{"compound": "CaNi2AgZn2", "space_group": "P-3m1, #164", "method": "SevenNet-l3i5 (machine-learned potential)", "bulk modulus [GPa]": 70}
{"compound": "TiNb2Al9", "space_group": "P-3m1", "method": "PET-OMAD-S (machine-learned potential)", "bulk modulus [GPa]": 109}
{"compound": "KScS2", "space_group": "P-3m1, #164", "method": "GGA-PBEsol", "bulk modulus [GPa]": 52}
{"compound": "In5AlP6", "space_group": "Pmm2, #25", "method": "GGA-PBEsol", "bulk modulus [GPa]": 70}
{"compound": "CaAl2La", "space_group": "Fm-3m, #225", "method": "PET-OMAD-S (machine-learned potential)", "bulk modulus [GPa]": 47}
{"compound": "ZnSiO3", "space_group": "R32", "measured": "ZnSiO3 (ilmenite): bulk modulus 216 GPa (K' assumed 4, static compression XRD)", "method": "PET-OMAD-S (machine-learned potential)", "bulk modulus [GPa]": 224}
{"compound": "MgY2SiO6", "space_group": "R-3, #148", "method": "SevenNet-l3i5+D3(BJ) (machine-learned potential)", "bulk modulus [GPa]": 170}
{"compound": "In5P4Sb", "space_group": "Cm", "method": "PET-OMAD-S (machine-learned potential)", "bulk modulus [GPa]": 58}
{"compound": "ScZnRhO4", "space_group": "Imma, #74", "method": "MACE-MPA-0 (machine-learned potential)", "bulk modulus [GPa]": 155}
{"compound": "Ca2SnGeSe4", "space_group": "P2/m, #10", "method": "HSE06 hybrid DFT", "bulk modulus [GPa]": 54}
{"compound": "TiSiO4", "space_group": "I-4m2, #119", "method": "GGA-PBEsol", "bulk modulus [GPa]": 220}
{"compound": "hcp Rh", "space_group": "P63/mmc", "measured": "Rh (Fm-3m): bulk modulus 269 GPa", "method": "DFT-LDA", "bulk modulus [GPa]": 317}
{"compound": "Rb2LiAgThO4", "space_group": "Cm, #8", "method": "SG4", "bulk modulus [GPa]": 49}
{"compound": "AgRhTe2", "space_group": "R-3m, #166", "method": "GGA-PBEsol", "bulk modulus [GPa]": 68}
{"compound": "Zr8Ni3Ge", "space_group": "P422, #89", "method": "PET-OMat-S (machine-learned potential)", "bulk modulus [GPa]": 113}
{"compound": "YAlO3", "space_group": "R32, #155", "measured": "YAlO3 (Pnma): bulk modulus 192 GPa (isothermal equation of state from diffraction to 8.8 GPa)", "method": "GGA-PBEsol", "bulk modulus [GPa]": 182}
{"compound": "Ta6CN5", "space_group": "Amm2, #38", "method": "GGA-PBEsol", "bulk modulus [GPa]": 322}
{"compound": "NaK2AgO2", "space_group": "I4/mmm, #139", "method": "GGA-PBEsol", "bulk modulus [GPa]": 35}
{"compound": "Mg4TaVAs6", "space_group": "Cm, #8", "method": "PET-OMAD-S (machine-learned potential)", "bulk modulus [GPa]": 51}
{"compound": "In3Al2As5", "space_group": "Imm2", "method": "GGA-PBEsol", "bulk modulus [GPa]": 62}
{"compound": "RbK2LaBr6", "space_group": "R3, #146", "method": "MACE-MPA-0 (machine-learned potential)", "bulk modulus [GPa]": 12}
{"compound": "MgZnSi2P4", "space_group": "I-4", "method": "GGA-PBEsol", "bulk modulus [GPa]": 84}
{"compound": "Al2S2Te", "space_group": "I4_1md, #109", "method": "GGA-PBEsol", "bulk modulus [GPa]": 28}
{"compound": "Cu6AuAl", "space_group": "P-6m2, #187", "method": "GGA-PBEsol", "bulk modulus [GPa]": 161}
{"compound": "Cu2SiSe3", "space_group": "Cmc2_1, #36", "method": "B3LYP", "bulk modulus [GPa]": 55}
{"compound": "LaGe2TaO8", "space_group": "I-4, #82", "method": "PET-MAD-S 1.6 (machine-learned potential)", "bulk modulus [GPa]": 195}
{"compound": "Y4PAsBi2", "space_group": "P2/m, #10", "method": "PET-OMat-S (machine-learned potential)", "bulk modulus [GPa]": 64}
{"compound": "Ta2W2Ti", "space_group": "I4mm", "method": "GGA-PBEsol", "bulk modulus [GPa]": 217}
{"compound": "Cd5S3Te2", "space_group": "I-4m2, #119", "method": "Stillinger-Weber (force field)", "bulk modulus [GPa]": 51}
{"compound": "BaSrCa3Te5", "space_group": "Cm, #8", "method": "r2SCAN meta-GGA", "bulk modulus [GPa]": 36}
{"compound": "Ba2RhVO6", "space_group": "Fm-3m, #225", "method": "PET-MAD-S 1.6 (machine-learned potential)", "bulk modulus [GPa]": 174}
{"compound": "Cu2TeI5Br", "space_group": "P1, #1", "method": "PET-OMat-S+D3(BJ) (machine-learned potential)", "bulk modulus [GPa]": 18}